DFT results

Within MS1, tetragonal MgCu2SiS4 (I-42m) (remark: doubtful: it includes the strain energy of another functional's geometry) is found to have a formation energy from the elements of -0.7 eV atom⁻¹.
Within r2SCAN, the neutral point defect V_Rh in cubic Ir7Rh (Fm-3m) (32-atom supercell) is found to have an average outward relaxation of the first-neighbor shell around the defect of -0.019 Å and a largest displacement magnitude among host-lattice atoms of 0.019 Å.
Within r2SCAN+D3(BJ), the (11-20) surface of CaNbB4 (P6/mmm) (4.6 Å film) is found to have a surface energy per unit area of 2.9 J/m^2.
Within PBEsol, hexagonal Sc3RhGa3Si2 (P-62m) is found to have a minimum optical phonon frequency ω_min at the Γ point (imaginary modes negative) of 138.6 1/cm.
rhombohedral ScGeBiTe4 (R3m) was studied in rev-vdW-DF2, where its direction-averaged hole mass mh (harmonic mean) equals 0.238 m0.
Within PBEsol, monoclinic InAl2Sb3(0 1 0) (Cc) (6.7 Å slab) is found to have a conduction band minimum below the vacuum level of 4.7 eV.
MnZn4Ga8 (Immm) was studied in PBEsol+DMFT, where its maximum PM-phase persistent d-shell moment equals 2.161 Bohr magnetons and its max. instantaneous d moment equals 2.735 Bohr magnetons.
Within HSE06, InSbTe2 (R3m) is found to have a calculated bandgap of 0.0 eV.
Within r2SCAN, As substituting for S (next to 2 Al) in AcAlS3 (C2/m) (1 in 18) is found to have a total spin magnetic moment of the cell of 1 Bohr magnetons and a maximum spin magnetic moment on a single atom of 0.339 Bohr magnetons.
Within r2SCAN, trigonal Pd7Cu4Ga(10-10) (P-3m1) (11.0 Å slab) is found to have a surface energy per unit area of 1.6 J/m^2.
The point defect Ag_Pd in delta-Pd2Al3 (1 out of 18) was studied in HISS, where its D(E) averaged from about 0.4 eV below to about 0.4 eV above EF equals 0.193 states/eV per atom.
The point defect Cl_Br in matlockite-type BaFBr (1 out of 8) was studied in LDA, where its calculated widest band gap in the vicinity of the Fermi level equals 5.218 eV and its calculated E_gap (HOMO-LUMO) equals 5.218 eV. Experimentally, undoped BaFBr (P4/nmm) has an optical gap of 7.6 eV (excitation spectrum threshold).
rhombohedral Fe3Ni (R-3m) was studied in PET-OMat-S (machine-learned potential), where its volume equals 11 Å³/atom.
Within HSE06, the (100) surface of SrIr2In2 (I4/mmm) (9.0 Å film) (remark: doubtful) is found to have a D(E) averaged from about 0.2 eV below to about 0.2 eV above EF of 0.335 states/eV per atom.
The (001) surface of Sr2Pb (Pnma) (15.1 Å film) was studied in HISS+SOC, where its conduction band minimum below the vacuum level equals 2.6 eV.
Within r2SCAN+SOC, orthorhombic In3AsS2 (Immm) is found to have a D(E) averaged from about 0.4 eV below to about 0.4 eV above EF of 0.243 states/eV per atom.
Within r2SCAN+D3(BJ), a 2D form of rhombohedral Cu2MoCl6 (R3) (2 monolayers) is found to have an electron work function of 6.0 eV.
Within HSE06, K2HfF6 (P-62m) (remark: doubtful) is found to have a direction-averaged hole mass mh (harmonic mean) of 6.252 m0.
Within r2SCAN+D3(BJ), orthorhombic aluminium selenide (Cmc21) is found to have a volume of 23 Å³/atom. In the lab, Al2Se3 (Cc) shows a volume of 24.63 Å³/atom (diffraction).
Within GLLB-SC, monoclinic Ba2CPNBr2 (Cm) (remark: doubtful) is found to have a conduction-band effective mass of 2.75 m0.
The (001) surface of ZrTaSi (I4/mmm) (21.9 Å film) was studied in r2SCAN, where its average nearest-neighbor distance ⟨dNN⟩ equals 2.745 Å, its slab thickness between the outermost nuclei equals 19.54 Å and its shortest interatomic contact equals 2.718 Å.
orthorhombic copper indium sulfide (Pnma) was studied in PBEsol, where its formation energy from the elements equals -0.5 eV atom⁻¹. As measured, CuInS2 (I-42d) has a formation enthalpy of -221.7 kJ/mol, or -0.5744 eV/atom.
Within r2SCAN, the point defect Ga_Sn in orthorhombic ZrSnS3Se (Pmn21) (1 out of 4) (remark: doubtful: it includes the strain energy of another functional's geometry) is found to have an energy of substitution of 0.6 eV.
Within r2SCAN+SOC, a neutral Ir vacancy (site 3 of 3) in Ir5Rh3 (Cmmm) (32-atom cell) is found to have a D(E) averaged from about 0.4 eV below to about 0.4 eV above EF of 1.044 states/eV per atom.